Computed values

Within PBEsol, a sheet of SnGeSSe (+4% biaxial strain in its plane) is found to have a strain energy per atom of 20.95 meV atom⁻¹ and an average in-plane stress (tensile positive) of 1.775 N/m.
Sr2TiZrO6 [P4/mmm] was studied in SevenNet-l3i5 (machine-learned potential), where its E_f equals -3.2 eV per atom.
Within PBEsol, aluminium antimonide [P4/mmm] (at the lattice parameters of GaSb) (remark: doubtful) is found to have an average band velocity magnitude at EF of 9.643 10⁵ m/s.
Within vdW-DF2, stishovite (SiO2) [P42/mnm] (remark: doubtful: it includes the strain energy of another functional's geometry) is found to have an E_f of -2.6 eV per atom. In the lab, it shows a formation enthalpy of -874.4 kJ/mol (stishovite, 298 K).
ZnPtSeTe [P4/mmm] was studied in r2SCAN, where its average DOS within approximately ±0.2 eV of the Fermi level equals 0.280 states/eV per atom and its average band velocity magnitude at EF equals 11.12 10⁵ m/s.
Within vdW-DF2, ZnTi4SiC2 [P-6m2] is found to have an E_f of -0.7 eV per atom.
Within PBE, In4AsPSb2 [Pm] (uniaxial strain ∥ [100]: +2%) is found to have a strain energy per atom of 1.653 meV atom⁻¹ and a uniaxial tensile stress (negative in compression) of 0.847 GPa.
Within PBEsol, CuBaF4 [Cmc21] (uniaxial strain ∥ [001]: -2%) is found to have a d_max from Cu to its first coordination shell of 2.190 Å and an avg. transverse strain εT of 0.700 %.
Ga2CS [P3m1] (+2% biaxial strain in the (0001) plane) was studied in PBE (remark: without LO-TO splitting), where its top zone-centre optical mode equals 615 1/cm.
iridium(IV) oxide [P42/mnm] (+2% uniaxial deformation along [001], cell otherwise fixed) was studied in r2SCAN (remark: without LO-TO splitting), where its top zone-centre optical mode equals 734 1/cm. In the lab, unstrained IrO2 (rutile, P42/mnm) shows a highest zone-centre phonon of 752 cm⁻¹ (Raman scattering).
Within MACE-MPA-0 (machine-learned potential), InScN2 [P3m1] is found to have a G_Hill of 46.02 GPa, a polycrystalline Young's modulus (Hill) of 122.2 GPa, a single-crystal elastic constant C11 of 192.9 GPa, a single-crystal elastic constant C12 of 100.9 GPa, a single-crystal elastic constant C13 of 89.67 GPa and a single-crystal elastic constant C33 of 137.9 GPa.
Within r2SCAN, ordered AlP0.8As0.2 [Imm2] (uniaxial strain ∥ [100]: -2%) is found to have a V/N of 21 Å³/atom.
Within PBEsol, polar orthorhombic hafnium(IV) oxide [Pca21] ((001) biaxial strain, ε = -0.75%) is found to have a d_max from O to its first coordination shell of 2.212 Å and a strain along the (001) plane normal of 0.520 %.
Fe2LiNaF6 [Amm2] was studied in PBEsol, where its net magnetic moment μ equals 0.8 μB per atom.
Within PBEsol, platinum monogermanide [P63mc] is found to have an average DOS within approximately ±0.2 eV of the Fermi level of 0.419 states/eV per atom, an average band velocity magnitude at EF of 3.911 10⁵ m/s and an energy difference ΔE with respect to the Pnma phase of 293.0 meV atom⁻¹.
Within rSCAN, PbCsBr2Cl [P4/mmm] is found to have a calculated min. direct gap of 2.005 eV. Experiment gives PbCsBr2Cl (alloy, Pnma) a band gap of 2.59 eV.
ordered Ge0.5Si2.5N4 [Pm] (uniaxial strain ∥ [010]: +2%) was studied in HSE06@PBE, where its calculated band gap equals 5.1 eV.
Within r2SCAN+D3(BJ), CaFCl [P4/nmm] ((001) biaxial strain, ε = +1.5%) (remark: doubtful) is found to have a hole effective mass (harmonic mean over directions) of 1.627 mₑ.
Within PBEsol, AlCrW2N2 [P4mm] is found to have an average DOS within approximately ±0.2 eV of the Fermi level of 0.594 states/eV per atom.
Within PBEsol, PbSnBa2O6 [P4/mmm] is found to have a V/N of 15 Å³/atom.
Within r2SCAN, Pb2Bi2O7 [Fd-3m] (remark: doubtful: the average over energy may be far from the value at the Fermi level itself, and can even change the other way) is found to have an average DOS within approximately ±0.4 eV of the Fermi level of 0.313 states/eV per atom.
Al5BN6 [R3] was studied in WC, where its effective mass of electrons equals 0.35 mₑ.
CuPd3 [Cmmm] (at the lattice parameters of Ni3Cu) was studied in PBEsol, where its average DOS within approximately ±0.2 eV of the Fermi level equals 0.750 states/eV per atom.
Within LDA, Na3ClI2 [P-3m1] is found to have an effective mass of electrons of 0.31 mₑ.
CuAlTe2 [I-42d] was studied in PBEsol, where its V/N equals 27 Å³/atom.
NiTa2P3F3 [Cm] was studied in PBE+D3(BJ), where its V/N equals 16 Å³/atom.
Within PBE, dialuminum trisulfide [R-3c] (remark: without LO-TO splitting) is found to have a top zone-centre optical mode of 394 1/cm.
Within PET-MAD-S 1.6 (machine-learned potential), AuYCs2Cl6 [Fm-3m] is found to have an E_f of -2.0 eV per atom.
NaSb3O9 [P6/mmm] (-2% biaxial strain in the (0001) plane) was studied in PBE, where its a equals 7.355 Å, its unit-cell parameter c equals 3.979 Å, its crystal density equals 4.741 g/cm3, its mean NN distance equals 2.008 Å, its shortest bond length from Na to its first coordination sphere equals 2.514 Å and its d_max from Na to its first coordination shell equals 2.514 Å.
Within LDA, cubic cesium hexaiodozirconate is found to have an E_f of -1.6 eV per atom.
BaSrZr2O6 [P4/mmm] (+2.4% uniaxial strain along [001], other dimensions held) was studied in MACE-MPA-0+D3(BJ) (machine-learned potential), where its strain energy per atom equals 7.786 meV atom⁻¹ and its uniaxial tensile stress (negative in compression) equals 6.694 GPa.
ZrTiS2Se2 [P-3m1] was studied in optB88-vdW (remark: doubtful: it includes the strain energy of another functional's geometry), where its E_f equals -1.5 eV per atom.